Computed values

Crystal; Space group; Case; Method; Remark; Result; measured
CdHgTe2; No. 156; -; DFT (PBE); without LO-TO splitting; highest optical phonon frequency at Γ 132 cm^-1; -
Sc2AlIn3N6; No. 1; -; DFT-LDA; -; calculated energy gap 1.66 eV; -
beta-Zr2N2S; -; +1.5% uniaxial strain along [1-100]; r2SCAN meta-GGA; without LO-TO splitting; highest optical phonon frequency at Γ 650 cm^-1; -
Au8O3S; No. 111; +0.8% biaxial strain in the (001) plane; PW91; -; average electron effective mass 0.62 m₀; -
SnSi4C5; No. 119; -; HSEsol; -; calculated direct gap E_g,dir 2.015 eV; -
HfZrSe4; -; sheet, +1% biaxial strain in its plane; HSE06@PBE; -; calculated direct gap E_g,dir 1.531 eV; -
La2F3Br3; No. 174; -; PET-MAD-S 1.6 (machine-learned potential); -; lowest optical phonon frequency at Γ (imaginary shown as negative) 65.62 cm^-1; -
LiCaAuAl; No. 216; -; DFT (PBE); -; "near-Fermi-level density of states (DOS, window half-width ≈ 0.2 eV) 0.490 states/eV per atom; average electron speed at the Fermi level 5.141 10⁵ m/s"; -
Fe2PdNiB2; No. 8; -; PET-OMat-S (machine-learned potential); -; K_0 185 GPa; -
KSrHfBiO6; No. 216; -; DFT (PBE); -; calculated energy gap 1.26 eV; -
BeZnO2; No. 156; -; AM05; -; formation energy -1.99 eV atom⁻¹; -
Ag11CuSn4; Pmm2; +1.2% biaxial strain in the (001) plane; DFT-LDA; doubtful: the k-mesh, or the interpolation on it, may be too coarse; near-Fermi-level density of states (DOS, window half-width ≈ 0.4 eV) 0.250 states/eV per atom; -
FeRhPtAl; No. 47; at 3 GPa; DFT (PBEsol); -; V/N 13.3 Å³/atom; -
Mg3Zn5O8; No. 6; -; rigid-ion Morse (force field); -; V/N 11.8 Å³/atom; -
SiC; No. 40; -; GFN1-xTB (tight binding); -; V/N 12.1 Å³/atom; SiC (R3m): volume 10.35 Å³/atom (diffraction)
MgZn2Te3; No. 8; +2% uniaxial strain along [100]; r2SCAN meta-GGA; -; V/N 30.5 Å³/atom; -
Ga4Al2P3As3; No. 8; +3% uniaxial strain along [010]; DFT (PBE); -; average electron effective mass 0.09 m₀; -
cubic perovskite BaCrO3; Pm-3m; -; DFT-LDA; not the ground state; K_0 185 GPa; -
Be2TeSe; No. 115; -; SevenNet-0 (machine-learned potential); -; V/N 20.1 Å³/atom; -
InScO3; No. 194; on the lattice of InGaO3; GW (G0W0@PBE); -; calculated energy gap 4.38 eV; -
W3MoTe8; No. 187; -; rVV10; -; "C33 50.63 GPa; C44 16.99 GPa; Poisson's ratio from the Hill-averaged bulk and shear moduli 0.218"; -
La5Fe4Ni2Zn11; Cmmm; -; DFT (PBE); -; "unit-cell parameter a 13.89 Å; unit-cell edge length b 14.26 Å; unit cell dimension c 4.164 Å"; -
MgHg3; No. 221; -; r2SCAN meta-GGA; -; "near-Fermi-level density of states (DOS, window half-width ≈ 0.2 eV) 0.338 states/eV per atom; average electron speed at the Fermi level 11.66 10⁵ m/s"; -
HfO2; P42/nmc; -2% biaxial strain in the (001) plane; PW91; -; "energy relative to the unstrained structure 16.41 meV atom⁻¹; half-trace of the in-plane stress tensor (compression negative) -11.97 GPa"; -
CrNbS2O10; P4; -; SevenNet-0 (machine-learned potential); -; V/N 12.0 Å³/atom; -
Si2GeO6; No. 21; +2.4% uniaxial strain along [100]; PBE+D3; -; calculated energy gap 4.63 eV; -
BaSi6N8; No. 44; +0.5% biaxial strain in the (100) plane; MACE-MPA-0 (machine-learned potential); -; V/N 12.4 Å³/atom; -
BaGa2As2; No. 14; -; DFT (PBEsol); -; average electron effective mass 0.34 m₀; -
MgZnO2; No. 156; P3m1 order with 17% unlike pairs; PBE+D3; doubtful: it includes the strain energy of another functional's geometry; formation energy -2.11 eV atom⁻¹; -
HfAsI; No. 156; +1% biaxial strain in the (0001) plane; GW (G0W0@PBE); -; calculated direct gap E_g,dir 2.496 eV; -
Si2CO2; No. 119; -; PBE+D3(BJ); -; calculated energy gap 2.69 eV; -
TiMoN; No. 119; -; DFT (PBE); -; "unit-cell parameter a 4.246 Å; unit cell dimension c 8.029 Å; density 7.241 g/cm³; mean NN distance 2.083 Å"; -